Formula & Symmetry & Case & Method & Remark & Result & experiment \\
\hline
GeAs2Te4 & R-3m & +2.4% biaxial strain in the (0001) plane, other dimensions held & HLE17 & - & calculated direct band gap 0.505 eV & - \\
Ti2CuIn & P4/mmm & on the lattice of Ti2PdIn & DFT-PBEsol & doubtful & largest atomic spin magnetic moment 0.228 μB & - \\
Sc$_5$In & P-62m & - & PET-OMat-S (machine-learned potential) & - & formation energy from the elements -0.12 eV/atom & - \\
Y$_3$O$_4$Br & P4/mmm & - & DFT (r2SCAN) & - & ρ$_{calc}$ 4.950 g/cm3; nearest-neighbor distance averaged over all atoms 2.357 Å; a-axis lattice constant 3.906 Å; lattice parameter c 9.030 Å; average distance from the Y site to its first coordination shell 2.271 Å & - \\
Mo$_3$TeS$_2$Se$_3$ & Cm & - & GW (G₀W₀@HSE06) & - & calculated band gap E$_g$ 1.35 eV & - \\
In2B2PSb3 & P3m1 & - & rMS-RPBEl & - & calculated band gap E$_g$ 0.00 eV & - \\
TbOF & P4/nmm & on the lattice of ErOF & hybrid DFT (HSE06) & - & DOS within ~0.2 eV of E$_F$ 0.694 states/eV per atom; spin polarisation in the vicinity of the Fermi level -99.88 %; largest atomic spin magnetic moment 5.919 μB & - \\
SrAgSi$_3$ & I4mm & - & r2SCAN+D3(BJ) & - & calculated band gap E$_g$ 0.00 eV & - \\
V$_2$GaC & R3m & - & DFT-PBEsol & - & atomic volume 11.6 Å^3/atom & - \\
SnS & P3m1 & +1.5% biaxial strain in the (0001) plane & rev-vdW-DF2 & doubtful: it relaxed to a cell whose proportions differ from the given one's by over 8% & atomic volume 27.7 Å^3/atom & unstrained SnS (Pnma): volume = 24.19 Å³/atom (diffraction) \\
GeSi$_4$C$_4$Sn & I-4 & +1.5% uniaxial strain along [001] & DFT-PBEsol & - & lowest zone-center optical phonon frequency (negative if imaginary) 169.7 cm⁻¹; Tr(κ$_L$)/3 at 300 K 72.07 W/(m·K); lattice thermal conductivity perpendicular to the c axis at 300 K 71.86 W/(m·K); lattice thermal conductivity in the c direction at 300 K 72.49 W/(m·K); average κ$_L$ at 300 K (isotopically pure) 79.71 W/(m·K) & - \\
ordered Ta$_{0.2}$Nb$_{0.8}$N & P-6m2 & - & DFT-PBEsol & - & DOS within ~0.2 eV of E$_F$ 0.107 states/eV per atom; polycrystalline shear modulus in the Voigt-Reuss-Hill approximation 232.6 GPa; Young's modulus (Voigt–Reuss–Hill average) 569.0 GPa; C11 614.5 GPa; C12 221.7 GPa; C13 151.1 GPa & - \\
Pd$_3$Ir$_3$GeSi$_2$ & P-6 & - & DFT (r2SCAN) & - & ρ$_{calc}$ 13.11 g/cm3; nearest-neighbor distance averaged over all atoms 2.442 Å; a-axis lattice constant 6.343 Å; lattice parameter c 3.724 Å; average distance from the Ir site to its 4 nearest neighbors 2.434 Å & - \\
ordered MnS$_{0.75}$Se$_{0.25}$ & Cm & - & TASK & not the ground state & net magnetic moment μ 2.50 μ_B/atom & - \\
InGaAlP$_3$ & Cm & - & DFT (r2SCAN) & - & atomic volume 22.0 Å^3/atom & - \\
SrRuCdH$_6$ & Cm & - & DFT (r2SCAN) & - & average distance from the Sr site to its 10 nearest neighbors 2.586 Å & - \\
Cs2Na2Mg4As3P & I4mm & at 2 GPa & HSE12s & - & calculated direct band gap 1.678 eV & - \\
BaIrGe$_2$ & R-3m & - & DFT-PBEsol & - & formation energy from the elements -0.56 eV/atom & - \\
TaZr2Mo5 & I4/mmm & - & DFT-PBEsol & - & formation energy from the elements -0.04 eV/atom & - \\
Ir$_2$RhAl$_3$ & Cmmm & +1% biaxial strain in the (001) plane & DFT-PBEsol & - & lowest zone-center optical phonon frequency (negative if imaginary) 107.6 cm⁻¹ & - \\
V$_6$N & P-31m & - & r2SCAN-L & - & atomic volume 12.5 Å^3/atom & - \\
Sc$_2$GeS & I-42d & - & hybrid DFT (HSE06) & - & average electron effective mass 1.23 mₑ & - \\
ZrP$_2$O$_6$F$_2$ & P-3m1 & - & HSE06+D3(BJ) & without LO-TO splitting & maximum zone-center phonon frequency (no LO-TO splitting) 1178 cm⁻¹ & - \\
SrPtAs$_2$ & P2/m & - & DFT-PBEsol & - & elastic Debye temperature θ$_D$ 230.0 K & - \\